First-principles data

According to GW (G₀W₀@r2SCAN), triclinic TiHf7O16 (P-1, #2) (start: r²SCAN) has a calculated energy gap of 5.07 eV.
At the HSE06 level, Th3OsTe2 (C2/m) shows a calculated energy gap of 0.00 eV.
According to G0W0 with spin-orbit coupling, tetragonal HgK2O2 (I4/mmm, #139) has a calculated energy gap of 4.23 eV.
According to HSE06, Ag3PS4 (Pmn21) has a calculated energy gap of 2.24 eV. Measurements on Ag3PS4 (Pmn21) find a band gap of 2.43 eV (powder, diffuse reflectance).